{"formula": "Cu₂ZnGeS₂Se₂", "sg": "Fmm2, No. 42", "case": "neutral Cu antisite on the S site, 40-atom cell", "xc": "DD-RSH-CAM", "computed largest gap near EF [eV]": 0.670, "computed energy gap between occupied and unoccupied states [eV]": 0.670, "net spin magnetisation per cell [μ_B]": 1, "max. atomic spin moment ms [μ_B]": 0.111, "measured": "Cu2ZnGeS2Se2 (alloy, I-4): band gap = 1.69 eV (film, external quantum efficiency edge)"}
{"formula": "PbC₂N₂S₂", "sg": "C2/c, No. 15", "case": "neutral N antisite on the S site, 28-atom cell", "xc": "HISS", "remark": "doubtful", "computed largest gap near EF [eV]": 2.208}
{"formula": "Pb₄Hf₂Ti₂SeO₁₁", "sg": "P1, No. 1", "case": "far pair", "xc": "DFT-HSE06", "computed largest gap near EF [eV]": 3.704, "computed energy gap between occupied and unoccupied states [eV]": 3.704}
{"formula": "post-perovskite magnesium metagermanate", "sg": "Cmcm, No. 63", "case": "Lu replacing Mg, 1 in 6", "xc": "rMS-RPBEl", "computed largest gap near EF [eV]": 2.786, "computed energy gap between occupied and unoccupied states [eV]": 0.000, "measured": "undoped MgGeO3 (Pbca): optical gap = 5.68 eV (polycrystal, 295 K, diffuse reflectance)"}
{"formula": "lithium carbonate (Li₂CO₃)", "sg": "P6₃/mcm, No. 193", "case": "neutral vacant C site, 36-atom cell", "xc": "DD-PBE0", "computed largest gap near EF [eV]": 7.355, "computed energy gap between occupied and unoccupied states [eV]": 7.355, "measured": "undoped Li2CO3 (C2/c): optical gap = 7.5 eV (roughly, between 7.1 and 7.6 eV by the onset's assumed shape, at 295 K, by reflection electron energy loss spectroscopy)"}
{"formula": "Pb3CdS2Te2", "sg": "Pm", "xc": "DFT-HSE06", "computed largest gap near EF [eV]": 0.792, "computed energy gap between occupied and unoccupied states [eV]": 0.792}
{"formula": "Mg₂CdZnS₄", "sg": "P3m1, No. 156", "case": "neutral vacant S site (site 4 of 8), 48-atom cell", "xc": "DFT-r2SCAN", "computed largest gap near EF [eV]": 1.885, "computed energy gap between occupied and unoccupied states [eV]": 1.885}
{"formula": "stishovite (silica)", "case": "Na replacing Si, 25% Na", "xc": "PBEsol+SOC", "computed largest gap near EF [eV]": 3.993, "computed energy gap between occupied and unoccupied states [eV]": 0.000, "measured": "undoped SiO2 (P42/mnm): optical gap = 8.75 eV (single crystal, 290 K, optical absorption threshold)"}
{"formula": "Li₂LaYTe₄", "sg": "P2/m, No. 10", "case": "Na replacing Li (site 2 of 2), 1 in 8", "xc": "vdW-DF-cx", "computed largest gap near EF [eV]": 1.104, "computed energy gap between occupied and unoccupied states [eV]": 1.104}
{"formula": "Mg4Zn3O7", "sg": "R3", "case": "Ag substituting for Zn, 1 in 6", "xc": "DFT-HSE06", "computed largest gap near EF [eV]": 1.788, "computed energy gap between occupied and unoccupied states [eV]": 1.605, "net spin magnetisation per cell [μ_B]": 1, "max. atomic spin moment ms [μ_B]": 0.458}
{"formula": "Cd₄SSeTe₂", "sg": "Pmm2, No. 25", "case": "neutral vacant Te site, 32-atom cell", "xc": "HSE06@PBE", "computed largest gap near EF [eV]": 1.670, "computed energy gap between occupied and unoccupied states [eV]": 1.670}
{"formula": "wurtzite GaN", "sg": "P63mc", "case": "Bi substituting for Ga, 1 in 18", "xc": "DFT-HSE06", "computed largest gap near EF [eV]": 1.729, "computed energy gap between occupied and unoccupied states [eV]": 1.729, "measured": "undoped GaN (P63mc): band gap = 3.39 eV (bulk)"}
{"formula": "ordered Hf₀.₈Zr₀.₂S₂", "sg": "C2/m, No. 12", "case": "As replacing S (site 1 of 5), 5% As", "xc": "HSE06+D3(BJ)", "computed largest gap near EF [eV]": 0.800, "computed energy gap between occupied and unoccupied states [eV]": 0.000, "net spin magnetisation per cell [μ_B]": 1, "max. atomic spin moment ms [μ_B]": 0.284}
{"formula": "CuHg₂AlSe₄", "sg": "I4̄, No. 82", "xc": "DFT-HSE06", "computed largest gap near EF [eV]": 0.867, "computed energy gap between occupied and unoccupied states [eV]": 0.867}
{"formula": "ThFeH₆", "sg": "R3̄m, No. 166", "case": "Lu replacing Th, 1 in 4", "xc": "RS-DDH", "computed largest gap near EF [eV]": 1.196, "computed energy gap between occupied and unoccupied states [eV]": 0.000, "net spin magnetisation per cell [μ_B]": 1, "max. atomic spin moment ms [μ_B]": 0.463}
{"formula": "Hf₃GeO₈", "sg": "I4̄2m, No. 121", "case": "Lu replacing Hf (8-fold site), 1 in 12", "xc": "r2SCAN+D3(BJ)", "remark": "doubtful: the moment doesn't fit the electron count, so bands are partly filled on this k-mesh", "computed largest gap near EF [eV]": 5.159, "computed energy gap between occupied and unoccupied states [eV]": 0.000}